DFT-PBE predicts that ordered Sc<sub>0.5</sub>Al<sub>0.5</sub>N (R-3m) has an average volume per atom of 10.0 A^3/atom. DFT-PBEsol predicts that the Pd-Ni-In compound PdNiIn<sub>3</sub> (P3m1) (under uniaxial strain of -1.5% in the [0001] direction) has an average volume per atom of 18.4 A^3/atom. MACE-MPA-0 (machine-learned potential) predicts that ordered Ga<sub>0.5</sub>Al<sub>0.5</sub>As (Ima2) has an average volume per atom of 23.5 A^3/atom. PET-OMat-S (machine-learned potential) gives Au (Fm-3m) an average volume per atom of 17.9 A^3/atom. When Au (Fm-3m) is measured, the volume is 16.96 Å³/atom (diffraction). SevenNet-0+D3(BJ) (machine-learned potential) gives SrAl2TiO6 (R32) (at 2.5 GPa) an average volume per atom of 10.0 A^3/atom. DFT (LDA) gives ZnSnO2 (P4mm) an average volume per atom of 15.9 A^3/atom. CHGNet 0.3.0 (machine-learned potential) predicts that the manganese iron telluride Mn<sub>2</sub>FeTe<sub>3</sub> (R-3c) (at 4 GPa) has an average volume per atom of 17.6 A^3/atom. DFT-PBEsol gives TiMoN2 (P-6m2) (-1% biaxial strain in the (0001) plane) an average volume per atom of 9.6 A^3/atom. DFT-r2SCAN predicts that the lanthanum yttrium oxide La<sub>4</sub>Y<sub>2</sub>O<sub>9</sub> (R3) has an average volume per atom of 15.5 A^3/atom. DFT-r2SCAN gives bismuth ferrite (BiFeO<sub>3</sub>) (R3m) (remark: doubtful) an average volume per atom of 13.2 A^3/atom. In the lab, BiFeO3 (R3c) shows a volume of 12.40 Å³/atom (10 K, diffraction). DFT-PBEsol predicts that GeSi<sub>2</sub> (I-4m2) has an average volume per atom of 21.0 A^3/atom. rigid-ion Morse (force field) gives the magnesium zinc oxide Mg<sub>2</sub>ZnO<sub>3</sub> (P-3m1) (under biaxial strain of -1% in the (11-20) plane) an average volume per atom of 9.2 A^3/atom.